Computed values

Task: estimate the PET-OMAD-S (machine-learned potential) result for ZrSi5N8 (space group I-4) ([100] axis strained uniaxially by +1.6%).
Answer: volume 10.5 Å³ per atom

Q: What does MACE-MPA-0 (machine-learned potential) give for HfZr3S8 (space group Cmmm) (remark: doubtful: it relaxed to a cell whose proportions differ from the given one's by over 8%)?
A: The volume is 20.4 Å³ per atom.

Q: What does PET-OMat-S+D3(BJ) (machine-learned potential) give for BiNbBr8 (space group C2/m)?
A: The volume is 32.5 Å³ per atom.

Q: What does DFT (PBEsol) give for In5Ga2Sb7 (space group R3m)?
A: The volume is 32.9 Å³ per atom.

Q: What does DFT (PBE) give for MnFeAl2 (space group P4/mmm)?
A: The volume is 12.5 Å³ per atom.

Experiment gives unstrained Li2O (Fm-3m) a volume of 8.23 Å³/atom (diffraction).
Task: estimate the SevenNet-l3i5 (machine-learned potential) result for lithia (Li2O) (space group Fm-3m) (under biaxial strain of +3.6% in the (001) plane).
Answer: volume 8.9 Å³ per atom

When unstrained Ba2Zr6BCl17 (I4/m) is measured, the volume is 25.01 Å³/atom (diffraction).
Task: estimate the PET-MAD-S 1.6 (machine-learned potential) result for Ba2Zr6BCl17 (space group I4/m) (+2.4% biaxial strain in the (110) plane).
Answer: volume 26.9 Å³ per atom

Task: estimate the DFT (PBEsol) result for TaTi2VSi4 (space group Pmm2) (at 16 GPa).
Answer: volume 13.0 Å³ per atom

Q: What does PET-OMAD-S (machine-learned potential) give for ZrSi5C3Ge3 (space group Pm)?
A: The volume is 15.3 Å³ per atom.

Q: What does DFT-LDA give for Zn4GeSi3N8 (space group P-4) (+1.6% biaxial strain in the (110) plane)?
A: The volume is 10.5 Å³ per atom.

Q: What does rev-vdW-DF2 give for Al3B5N8 (space group Pmm2) (external pressure of 4 GPa)?
A: The volume is 9.8 Å³ per atom.

Q: What does DFT-LDA give for TaTi3Si4 (space group Pmmm) (-1.2% biaxial strain in the (100) plane)?
A: The volume is 14.0 Å³ per atom.